[DFT-PBEsol] Li3CrO4 [Pmn21], neutral O vacancy (site 3 of 3), 32-atom cell (remark: doubtful): largest single-site spin moment (m_max) = 2.181 μB
[DFT-PBEsol] Mn₃O₄ [I4₁/amd, no. 141]: largest single-site spin moment (m_max) = 3.580 μB; vs experiment: ordered moment = 3.25 μB (hausmannite, for Mn, 4.7 K, octahedral B' site)
[DFT-PBEsol] corundum O₃V₂: largest single-site spin moment (m_max) = 0.802 μB; vs experiment: ordered moment = 1.2 μB (for V)
[PBEsol+U] CoF₄Mg [Cmmm, no. 65]: largest single-site spin moment (m_max) = 2.729 μB
[DFT-PBEsol] CdCr₂S₄ [I4₁/amd, no. 141]: largest single-site spin moment (m_max) = 2.713 μB; vs experiment: CdCr2S4 (normal cubic spinel, Fd-3m): ordered moment = 3 μB (single crystal, for Cr, 2 K, SQUID magnetometry)
[TPSS] MnSe [R3̄m, no. 166]: largest single-site spin moment (m_max) = 4.243 μB
[DFT-HSE06] MoTe₄V [P6̄m2, no. 187]: largest single-site spin moment (m_max) = 1.441 μB
[DFT-r2SCAN] Cr₂NbO₈Ta [Imm2, no. 44]: largest single-site spin moment (m_max) = 2.825 μB
[DFT-r2SCAN] shandite Co₃S₂Sn₂ (remark: doubtful: the moment doesn't fit the electron count, so bands are partly filled on this k-mesh): largest single-site spin moment (m_max) = 1.061 μB; vs experiment: ordered moment = 0.3 μB (rhombohedral shandite, for Co, earlier transport measurements as cited)
[DFT-PBE] γ-HMnO2 [P21/c] (remark: not the ground state): largest single-site spin moment (m_max) = 3.734 μB
[rev-vdW-DF2] Cl₆FeSc [R3, no. 146], two-dimensional crystal, 2 monolayers: largest single-site spin moment (m_max) = 3.830 μB
[DFT-HSE06] Rb2CrF6 [Fm-3m]: largest single-site spin moment (m_max) = 2.022 μB